We ran r2SCAN on AlGa₄Sb₆Sc [P3m1] and found that its volume per atom is 30.1 Å³/atom.
We ran LAK on CNNbV [P6̄m2] and found that its volume per atom is 10.6 Å³/atom.
When rock-salt CdSe is calculated with LAK, the volume per atom is 24.4 Å³/atom. In experiments on CdSe (P63mc), the volume is 28.05 Å³/atom (diffraction).
When AgPd₂Sc [P4/mmm] is calculated with PET-OMat-S (machine-learned potential), the bulk elastic modulus is 127 GPa.
We ran PBEsol on MgMoN₂ [P6₃/mmc] (+1% biaxial strain in the (0001) plane) and found that its volume per atom is 9.7 Å³/atom. Experimentally, unstrained MgMoN2 (P63/mmc) has a volume of 9.68 Å³/atom (298 K, diffraction).
When Al₂GaP₂Sb [I4̄m2] (at 4 GPa) is calculated with TM, the volume per atom is 21.8 Å³/atom.
We ran rev-vdW-DF2 on Cu₃Mo [Pmm2] and found that its electronic DOS in a window of about ±0.2 eV centered on the Fermi energy is 0.614 states/eV per atom and its mean carrier speed at the Fermi energy is 3.149 10⁵ m/s.
When MoTa3Nb2C3 [P3m1] is calculated with PBEsol (remark: doubtful), the electronic DOS in a window of about ±0.2 eV centered on the Fermi energy is 0.353 states/eV per atom.